Q: What does r²SCAN+U and HSE06 give for orthorhombic Ca(VO)2(PO4)2 (Fdd2, #43)?
A: The strongest infrared line is 792 cm-1, the strongest infrared line's intensity is 2430 km/mol, the total infrared intensity is 15615 km/mol and the highest polar longitudinal frequency is 1159 cm-1.

When PtSi (Pnma) is measured, the plasma energy is 3.69 eV (film, IR ellipsometry).
Task: estimate the r2SCAN result for tetragonal PtSi (I4/mcm, #140).
Answer: plasma energy 3.2 eV, root mean square Fermi speed 0.71 ×10⁶ m/s, states of both spins at Fermi level 0.15 per eV per atom, electron phonon coupling lambda 0.19, transport electron phonon coupling 0.18 and phonon energy below which half of the transport coupling lies 12 meV

Q: What does r2SCAN give for rhombohedral ZnPtF6 (R-3, #148) (at a temperature of 600 K)?
A: The lattice thermal conductivity is 3.3 W/(m K), the isotopically pure lattice thermal conductivity is 3.3 W/(m K), the lattice thermal conductivity in 100 nm grains is 2.9 W/(m K), the lattice thermal diffusivity is 1.0 mm²/s, the isochoric heat capacity is 3.19 MJ/(m³ K) and the heat capacity weighted anharmonic linewidth percent of frequency is 6.3.

Task: estimate the r2SCAN result for chalcopyrite-type NaPN2 (remark: signs depend on the cell's orientation).
Answer: electrons' part of the Pockels coefficient (r41) -1.09 pm/V and electrons' part of the Pockels coefficient (r63) -1.07 pm/V

Q: What does r2SCAN give for monoclinic YMoN3 (P21/m, #11) (at a temperature of 600 K)?
A: The median speed (heat carriers along the worst direction) is 2.4 km/s and the median lifetime (heat carriers along the worst direction) is 11 ps.

Task: estimate the HSE06 + SOC result for tetragonal RbInTe2 (I4/mcm, #140).
Answer: undoped Seebeck coefficient with scattering by density of states (900 K) -831 μV/K

Q: What does PBEsol give for orthorhombic FePd3Pt2 (Cmmm, #65)?
A: The phonon-limited resistivity at 300 K is 7 μΩ cm.

Q: What does r²SCAN+rVV10 give for orthorhombic MgZnTe2 (Pmn21, #31)?
A: The rms displacement along one axis at 0 K (Mg) is 0.063 Å, the rms displacement along one axis at 0 K (Zn) is 0.052 Å and the rms displacement along one axis at 0 K (Te) is 0.043 Å.